DFT results

ferroelectric LiNbO$_3$ (space group R3c, No. 161) | DFT-PBEsol | electronic permittivity 5.45; vs measured: electronic permittivity 4.5 (single crystal, at 1060 nm, square of refractive index at 1.06 um)
rutile TiO$_2$, at the r2SCAN+D4 geometry | DFT-r2SCAN | electronic permittivity 6.99; vs measured: electronic permittivity 7.3 (rutile, square of refractive index)
spinel CoCr$_2$O$_4$ (space group Fd-3m, No. 227) | HSE06+D3 (remark: D3 may have made this false) | electronic permittivity 4.72
BiMg$_2$VO$_6$ (space group Pnma, No. 62) | PBE+D3 | electronic permittivity 4.06
NiO (space group Fm-3m, No. 225), at the r2SCAN+rVV10 geometry | DFT-HSE06 (remark: on the structure from r²SCAN+rVV10) | electronic permittivity 5.12; vs measured: electronic permittivity 5.4
rock-salt PbTe (space group Fm-3m) | DFT (LDA) | electronic permittivity 32.9; vs measured: electronic permittivity 33 (cubic)
inverse spinel CuFe$_2$O$_4$ (space group Imma, No. 74), at the r2SCAN-D3 optimized geometry | DFT-HSE06 (remark: D3 may have made this false; on the structure from r²SCAN+D3) | electronic permittivity 5.47
perovskite KZnF3 (space group Pm-3m) | DFT-HSE06 | electronic permittivity 2.18; vs measured: electronic permittivity 2.17 (single crystal, infrared reflectivity at room temperature)
thenardite (Na$_2$SO$_4$) | PBE+D3 | electronic permittivity 2.27
chalcopyrite ZnGeP$_2$ | HSE06+D3 | electronic permittivity 9.53; vs measured: electronic permittivity 10.07 (chalcopyrite)
columbite CaNb$_2$O$_6$, with r2SCAN cell and atomic positions | DFT-HSE06 (remark: on the structure from r²SCAN) | electronic permittivity 4.12
ceria (CeO$_2$), with r2SCAN cell and atomic positions | r2SCAN with independent particles and r2SCAN's gap | electronic permittivity 6.96; vs measured: electronic permittivity 5.31 (fluorite)
hexagonal perovskite Ba$_5$Ta$_4$O$_{15}$ | r2SCANh | electronic permittivity 4.21
ZnWO$_4$ (space group P2/c, No. 13) | r2SCAN0 | electronic permittivity 4.28
wolframite-type NiWO$_4$ | PBE+D3 | electronic permittivity 8.64
In2Te3 (space group Imm2) | HSEsol | electronic permittivity 8.79
alpha-LiZnPO$_4$ | RPBE | electronic permittivity 2.62
hambergite (Be$_2$(BO$_3$)(OH)), at the r2SCAN+D4 geometry | DFT-r2SCAN | electronic permittivity 2.56
rock-salt RbI (space group Fm-3m, No. 225) | DFT-HSE06 | electronic permittivity 2.59; vs measured: electronic permittivity 2.6 (table mostly at 300 K)
periclase (MgO) | r2SCAN+D3 | electronic permittivity 2.99; vs measured: electronic permittivity 2.95 (square of refractive index)
BaNd2Ti3O10 (space group P21/m) | r2SCAN0 (remark: it relaxed far from the starting structure) | electronic permittivity 4.28
HoFeO$_3$ (space group Pnma, No. 62) | HSE06+D3 | electronic permittivity 4.97
zinc-blende CdTe (space group F-43m, No. 216), at the r2SCAN+rVV10 geometry | r2SCAN+rVV10 with independent particles and r2SCAN+rVV10's gap | electronic permittivity 7.76; vs measured: electronic permittivity 7.21 (sphalerite)
CaGa$_2$O$_4$ (space group Pna2$_1$, No. 33) | PBE+D3 | electronic permittivity 3.56